First-principles data

Experimentally, NTa (P-6m2) at ambient pressure has a volume of 10.78 Å³/atom (diffraction). r2SCAN gives WC-type NTa (pressurized to 3 GPa) a mean atomic volume of 10.7 Å^3/atom.
r²SCAN+rVV10 predicts that BInPSb (R3m) has a heat of formation of 0.04 eV/atom.
As measured, unstrained GaP (F-43m) has a volume of 20.24 Å³/atom (diffraction). AM05 predicts that zinc-blende GaP (F-43m) (-0.8% biaxial strain in the (001) plane) has a mean atomic volume of 19.9 Å^3/atom.
LDA gives BaHgO$_2$ (R$\bar{3}$m) (biaxially strained by -1% in the (0001) plane) an E$_{strain}$ of 0.974 meV atom⁻¹ and a mean in-plane stress (negative in compression) of -0.715 GPa.
EAM (force field) predicts that γ-TiAl (P4/mmm) (+3% biaxial strain in the (001) plane) has a mean atomic volume of 17.2 Å^3/atom.
mBJ predicts that NaN3 (R-3m) (at 5 GPa) has a CBM effective mass of 1.62 m₀.
PET-OMAD-S (machine-learned potential) predicts that ordered NaMg$_{0.25}$Zn$_{0.75}$As (I$\bar{4}$2m) has a mean atomic volume of 20.6 Å^3/atom.
PBEsol gives AgCl$_4$K$_3$ (Pm$\bar{3}$m) a mean atomic volume of 27.3 Å^3/atom.